{"compound": "Sb4SiSe8", "space_group": "F-43m", "method": "DFT-r2SCAN", "calculated energy band gap [eV]": 0.75}
{"compound": "C2H4Sb4", "space_group": "P2_1/c, #14", "system": "biaxially strained by -1% in the (010) plane", "method": "rVV10", "calculated energy band gap [eV]": 0.00}
{"compound": "HfScN", "space_group": "P-6m2, #187", "method": "SCAN", "DOS near EF (about ±0.2 eV) [states/eV per atom]": 0.361}
{"compound": "ZnCdCs4Ge2", "space_group": "C2/m, #12", "method": "DFT-PBEsol", "volume per atom [Å^3/atom]": 38.2}
{"compound": "BiPt6Cr", "space_group": "P4/mmm, #123", "method": "DFT (LDA)", "volume per atom [Å^3/atom]": 15.5}
{"compound": "Fe3PuB2", "space_group": "P6/mmm, #191", "method": "DFT-PBEsol", "remark": "doubtful", "transverse wave speed cT in a polycrystalline solid [km s⁻¹]": 3.311, "θD from elastic constants [K]": 501.6}
{"compound": "AlAg2H5", "space_group": "P4/mmm, #123", "method": "SevenNet-l3i5 (machine-learned potential)", "remark": "without LO-TO splitting", "highest Γ-point phonon frequency [1/cm]": 2154}
{"compound": "NbWS3Se", "space_group": "R3m", "method": "r2SCAN+D3(BJ)", "DOS near EF (about ±0.2 eV) [states/eV per atom]": 0.450}
{"compound": "Sc2In2AlN5", "space_group": "R3m", "method": "DFT-HSE06", "effective mass of electrons [m0]": 0.44}
{"compound": "Ta2O5", "space_group": "Pbam, #55", "system": "under uniaxial strain of +1% in the [100] direction", "method": "DFT-r2SCAN", "effective mass of electrons [m0]": 0.72}
{"compound": "SnGe", "space_group": "Amm2", "system": "-1% uniaxial strain along [100]", "method": "DFT-r2SCAN", "unit-cell edge length a [Å]": 5.490, "lattice parameter b [Å]": 10.70, "length of lattice vector c [Å]": 6.301, "theoretical density [g/cm3]": 6.867, "mean nearest-neighbor separation [Å]": 2.731, "shortest center-to-vertex distance in the Sn coordination polyhedron [Å]": 2.755}
{"compound": "AlRu4Nb3", "space_group": "R-3m, #166", "method": "DFT-r2SCAN", "stiffness matrix element C44 [GPa]": 40.54, "VRH Poisson's ratio": 0.395, "longitudinal sound speed in the polycrystalline material [km s⁻¹]": 5.751, "transverse wave speed cT in a polycrystalline solid [km s⁻¹]": 2.397, "θD from elastic constants [K]": 326.3}
{"compound": "C8H8Br4", "space_group": "P2_1/c, #14", "system": "at 0.5 gigapascals", "method": "HSE06+D3(BJ)", "calculated energy band gap [eV]": 4.49}
{"compound": "CrTi4N4", "space_group": "I4/m, #87", "method": "DFT-PBEsol", "lowest q = 0 optical phonon frequency ν_opt (minus sign if imaginary) [1/cm]": 204.2}
{"compound": "PdCeAs2", "space_group": "P4/nmm, #129", "method": "PET-OMat-S (machine-learned potential)", "Voigt–Reuss–Hill shear modulus [GPa]": 48.91, "aggregate Young's modulus Y (VRH) [GPa]": 125.2, "stiffness matrix element C11 [GPa]": 157.5, "stiffness matrix element C12 [GPa]": 65.85, "stiffness matrix element C13 [GPa]": 68.01, "stiffness matrix element C33 [GPa]": 136.5}
{"compound": "Al6NiPtTi4", "space_group": "Imm2, #44", "method": "DFT-r2SCAN", "formation enthalpy [eV atom⁻¹]": -0.58}
{"compound": "NbLaCa2O6", "space_group": "P2_1/c, #14", "system": "under uniaxial strain of +1% in the [001] direction", "method": "DFT-PBEsol", "remark": "doubtful", "directionally averaged hole effective mass (harmonic mean) [m0]": 3.464}
{"compound": "Al4Ga4Te3SeS4", "space_group": "P3m1, #156", "system": "under uniaxial strain of -4.5% in the [11-20] direction", "method": "SevenNet-0+D3(BJ) (machine-learned potential)", "strain energy per atom [meV/atom]": 7.112, "longitudinal stress in uniaxial tension (+) or compression (−) [GPa]": -2.010}
{"compound": "ordered Ge1.5Si1.5N4", "space_group": "R3, #146", "system": "under uniaxial strain of -3% in the [0001] direction", "method": "DFT-r2SCAN", "calculated energy band gap [eV]": 3.56}
{"compound": "Cd3Sn2STe4", "space_group": "C2/m, #12", "method": "DFT-PBEsol", "calculated energy band gap [eV]": 0.00}
{"compound": "BiAsTe3", "space_group": "R3m, #160", "method": "rVV10", "formation enthalpy [eV atom⁻¹]": -0.09}
{"compound": "Rh5Co3", "space_group": "P4/mmm, #123", "method": "DFT-PBEsol", "volume per atom [Å^3/atom]": 12.4}
{"compound": "CoFe", "space_group": "P-3m1", "observed": "CoFe (Pm-3m): volume = 11.66 Å³/atom (diffraction)", "method": "PET-OMat-S (machine-learned potential)", "remark": "not the ground state", "volume per atom [Å^3/atom]": 10.6}
{"compound": "Cu2K4AsSb", "space_group": "Amm2, #38", "system": "under uniaxial strain of -2% in the [100] direction", "method": "DFT (LDA)", "calculated Eg^dir [eV]": 1.099}